Calculated properties

- stishovite (silicon(IV) oxide) (space group #136): GGA-PBE volume 8.0 Å^3/atom; vs experiment: volume = 7.77 Å³/atom (diffraction)
- HfVMoN₃ (space group #156), pressure: 4.5 GPa: GGA-PBE volume 10.4 Å^3/atom